Simulation summary

- TiAl (titanium monoaluminide) (P4/nmm, tetragonal), (100)-oriented surface, film thickness 9.8 Å: vdW-DF-cx electronic density of states near the Fermi level (within about 0.2 eV) 0.966 states/eV per atom
- PtPdGeSi (Pmn2_1, orthorhombic), (100)-oriented surface, film thickness 3.6 Å: PBE+SOC (remark: doubtful: it includes the strain energy of another functional's geometry) E_surf 0.91 J m⁻²
- VWN2 (Pmm2, orthorhombic): PET-MAD-S 1.6 (machine-learned potential) formation energy per atom -0.84 eV per atom
- Hg2ZnTe3 (Imm2, orthorhombic), (010)-oriented surface, film thickness 6.9 Å: PBE+D3 computed minimum vertical band gap 1.381 eV
- SnO (Pmn21), sheet, 2 layers: rev-vdW-DF2 computed E_gap 2.12 eV [experimental value: SnO (P4/nmm): optical gap 4.2 eV (nanostructure, 1 layer, electron energy-loss onset)]
- GaAl3O6 (R3, rhombohedral): HSE06 computed largest spacing between adjacent energy levels near the Fermi level 6.718 eV, computed energy of the lowest unoccupied state relative to the highest occupied state 6.718 eV [experimental value: GaAl3O6 (alloy, R-3c): band gap 7.88 eV (film, XPS energy-loss onset)]
- zinc-blende aluminum monophosphide: HSE06 computed E_gap 2.28 eV [experimental value: band gap 2.45 eV (300 K, indirect)]
- 3R-Nb2CS2, 2D slab, 2-layer-thick film: vdW-DF-C09 E_vac − EF 5.56 eV